crystal; symmetry; system; experimental value; functional; remark; result
HfSSe₃Sn; Pm; -; -; rev-vdW-DF2; -; formation energy per atom -0.88 eV atom⁻¹
IrSn₂; Fm3̄m; +1.5% biaxial strain in the (110) plane, other dimensions held; -; DFT (PBEsol); -; "DOS within ~0.2 eV of EF 0.456 states/eV per atom; Fermi velocity averaged over the Fermi surface 7.279 10⁵ m/s; strain energy 7.081 meV/atom; mean in-plane stress (negative in compression) 3.902 GPa"
CSi₁₃; Imm2; at 10 GPa; -; MACE-MPA-0 (machine-learned potential); -; volume per atom 17.1 Å³ per atom
zirconium monotelluride; Fm3̄m; -; -; DFT (PBEsol); -; bulk modulus B0 96 GPa
C₈H₉NSe; P1̄; at 0.5 GPa; -; r²SCAN+D3(BJ); -; lowest Γ-point phonon frequency excluding acoustic modes (imaginary reported as negative) 53.09 cm-1
Fe4CoZn5; P4/mmm; -; -; SevenNet-l3i5 (machine-learned potential); -; "elastic modulus C44 75.36 GPa; isotropic Poisson ratio (VRH) 0.354; speed of sound (longitudinal, polycrystalline) 5.299 km s⁻¹; speed of sound (shear waves, polycrystal) 2.521 km s⁻¹; θD^el 362.4 K"
niobium tetratelluride; P4/mcc; -; -; TM; -; formation energy per atom -0.41 eV atom⁻¹
NbPt3; Pm-3m; -; -; optB88-vdW; -; "elastic modulus C44 85.79 GPa; isotropic Poisson ratio (VRH) 0.359; speed of sound (longitudinal, polycrystalline) 4.506 km s⁻¹; speed of sound (shear waves, polycrystal) 2.112 km s⁻¹; θD^el 280.6 K"
AsGeHRb₂; P2₁/m; -; -; vdW-DF-cx; doubtful: it includes the strain energy of another functional's geometry; formation energy per atom -0.41 eV atom⁻¹
AuH₆LiRb₂; I4/mmm; -0.5% uniaxial strain along [100]; -; RS-DDH; -; computed direct gap Eg,dir 4.705 eV
IrMnRhV; Pmmm; +1.5% biaxial strain in the (001) plane; -; PBEsol+DMFT; -; "max. long-lived d moment (PM state) 1.960 μ_B; largest instantaneous d-shell magnetic moment 2.717 μ_B; mass enhancement m*/m 3.274"
fergusonite gadolinium niobate; -; +2% uniaxial strain along [010], other dimensions held; -; r2SCAN meta-GGA; doubtful; me* 1.22 m0
ordered Mg₃Pd₄Sb₀.₅As₀.₅; P2/m; +1% biaxial strain in the (001) plane, other dimensions held; -; r2SCAN meta-GGA; -; "DOS within ~0.4 eV of EF 0.323 states/eV per atom; strain energy 2.561 meV/atom; mean in-plane stress (negative in compression) 2.529 GPa"
Mo₃W₄; I4/mmm; +1% uniaxial strain along [110]; -; TASK; doubtful; DOS within ~0.2 eV of EF 0.415 states/eV per atom
Ag2SnS2Te; Imm2; -; -; PBEsol+D3(BJ)-ATM; -; computed Eg 0.00 eV
silver indium sulfide; R3̄m; at 16 GPa; "AgInS2 (chalcopyrite, I-42d) at ambient pressure: density 5 g/cm³ (X-ray); AgInS2 (R-3m) at ambient pressure: a = 3.76, c = 19.364 Å (diffraction)"; HSE06 hybrid DFT; -; "a-axis lattice constant 3.618 angstrom; c-axis length 18.25 angstrom; crystallographic density Dx 6.908 g/cc; average nearest-neighbor distance ⟨dNN⟩ 2.566 angstrom; minimum first-shell coordination distance d_min of S 2.547 angstrom; longest center-to-vertex distance in the S coordination polyhedron 2.621 angstrom"
CaO₆Pb₂Ru; R3̄; +3% uniaxial strain along [1-100]; -; PET-OMat-S (machine-learned potential); -; "strain energy 3.329 meV/atom; uniaxial stress (tension positive) 2.449 GPa"
ordered ReS₀.₅Te₀.₇₅Se₀.₇₅; Pm; -; -; r²SCAN+rVV10; -; bulk modulus B0 50 GPa
CaNiO₃; P6₃mc; -; -; DFT (PBEsol); -; volume per atom 11.1 Å³ per atom
potassium peroxide; Cmce; -1.5% uniaxial strain along [100]; -; HSE06+BSE; -; "exciton binding energy (lowest direct state) 2.598 eV; photon energy of the first optically allowed exciton resonance 3.190 eV"
Co2Pd3Ni3; Pmmm; -; -; r2SCAN meta-GGA; -; bulk modulus B0 192 GPa
CuO₃Y; Pm3̄m; on the lattice of LaCuO3; -; DFT (PBEsol); -; "average nearest-neighbor distance ⟨dNN⟩ 2.069 angstrom; mean bond length between the Y site and its 12 nearest neighbours 2.702 angstrom"
KO₂Sm; R3̄m; +2.25% uniaxial strain along [11-20]; -; CHGNet 0.3.0 (machine-learned potential); -; "strain energy 3.690 meV/atom; uniaxial stress (tension positive) 2.894 GPa"
Al₈MoNiTa₂; P3m1; -; -; PET-OMat-S (machine-learned potential); -; volume per atom 15.2 Å³ per atom
La6GeSb2; Amm2; -; -; r²SCAN+D3(BJ); -; DOS within ~0.2 eV of EF 1.028 states/eV per atom
calcium thioaluminate; I4/m; -; -; mBEEF; doubtful: it includes the strain energy of another functional's geometry; formation energy per atom -1.56 eV atom⁻¹
AsBa₄N₂PZn₂; Pm; -; -; HSE06 hybrid DFT; -; computed direct gap Eg,dir 1.512 eV
TiAl3-type InPd₃; I4/mmm; +3.6% shear strain between [100] and [001]; -; DFT (PBEsol); doubtful: two programs disagree under PBEsol; real part of the complex refractive index at 193 nm 1.440
Lu₂NO; R3̄m; on the lattice of Sc2NO; -; DFT (PBEsol); -; "DOS within ~0.2 eV of EF 0.192 states/eV per atom; Fermi velocity averaged over the Fermi surface 9.671 10⁵ m/s"
delta-WN; P-6m2; +3% uniaxial strain along [0001]; unstrained WN (P-6m2): volume 10.23 Å³/atom (diffraction); optB88-vdW; -; volume per atom 10.5 Å³ per atom
CdHg₅SSe₅; P3m1; -; -; r2SCAN meta-GGA; without LO-TO splitting; highest Γ-point phonon frequency 250 cm-1
Fe₂LaO₅Sr; P4/mmm; -; -; r²SCAN+rVV10; -; magnetic moment 0.96 μ_B/atom